Computed values

tetradymite-type Bi₂Se₂Te, +2.4% uniaxial strain parallel to [0001] by r2SCAN+D3(BJ) → volume 31 Å³ per atom [experimental value: unstrained Bi2Se2Te (R-3m): volume 29.43 Å³/atom (diffraction)]
Ni₇Pt (No. 65), biaxial ε∥ = +2.4%, (001) plane by PET-OMat-S (machine-learned potential) → volume 12 Å³ per atom
ordered In₀.₁₂₅Ga₀.₃₇₅Al₀.₅N (No. 156), external pressure of 3 GPa by SevenNet-0 (machine-learned potential) → volume 12 Å³ per atom
As₄BGa₂In (No. 115) by MS1 → volume 22 Å³ per atom
As₃CdCsMg₃ (No. 25) by MACE-MPA-0 (machine-learned potential) → volume 28 Å³ per atom
Al₂MnO₆Ti (No. 146), biaxial ε∥ = -0.5%, (0001) plane by rigid-ion Morse (force field) (remark: not the ground state) → volume 10 Å³ per atom
ordered Ga₀.₆₂₅Al₀.₃₇₅As (No. 8), external pressure of 2 GPa by GFN1-xTB (tight binding) → volume 22 Å³ per atom
Cd₂S₂SeZn (No. 107) by DFT-LDA → volume 19 Å³ per atom
C₆H₁₆Al₂Cl₄N₂ (No. 2) by rVV10 → volume 11 Å³ per atom
cubic BaFeO3 (Pm-3m), -1.2% uniaxial strain along [111] by r2SCAN meta-GGA → volume 12 Å³ per atom [experimental value: unstrained BaFeO3 (R3m): volume 13.08 Å³/atom (293 K, diffraction)]
AlCo₂Cu (No. 123) by r2SCAN meta-GGA (remark: doubtful) → volume 11 Å³ per atom
alumina (No. 62) by PET-MAD-S 1.6 (machine-learned potential) → volume 11 Å³ per atom [experimental value: Al2O3 (R-3c): volume 8.53 Å³/atom (diffraction)]
Hf3Zr3PdSb2 (P-62m), +1.5% biaxial strain in the (0001) plane by DFT (PBEsol) → volume 21 Å³ per atom
ordered Sc₃P₂Se₀.₅S₀.₅ (No. 5) by r2SCAN meta-GGA → volume 19 Å³ per atom
AgAl₄NiRu₂ (No. 99) by WC → volume 14 Å³ per atom
CoGa₅La₃ (No. 189) by PET-OMat-S (machine-learned potential) → volume 22 Å³ per atom
CrN₄TiV₂ (No. 74), 62% unlike-species pairs, Imma ordering by DFT (PBEsol) (remark: doubtful) → volume 9 Å³ per atom
Ba₂O₆TaTi (No. 225), external pressure of 4.5 GPa by WC → volume 13 Å³ per atom
Ba₄CuPdZn₂ (No. 187) by BEEF-vdW → volume 39 Å³ per atom
AgCuSe₄SnZn (No. 5), I4̄ ordered phase by HSE06 hybrid DFT → volume 25 Å³ per atom
AsGa₂In₄P₅ (No. 156), +3% uniaxial strain parallel to [11̄00] by DFT (PBEsol) → volume 24 Å³ per atom
FeNiTe (No. 164) by r2SCAN+rVV10 (remark: doubtful) → volume 18 Å³ per atom
EuRu2SiP (I4mm) by DFT (PBEsol) → volume 16 Å³ per atom
NiZn₁₃ (No. 12) by HSEsol → volume 14 Å³ per atom